Benchmark for CoC5H5O4NS·3H2O (P21)

Volume
- calculated, r²SCAN+rVV10: 8.92 Å³/atom
- expt.: 9.44 Å³/atom (293 K, diffraction)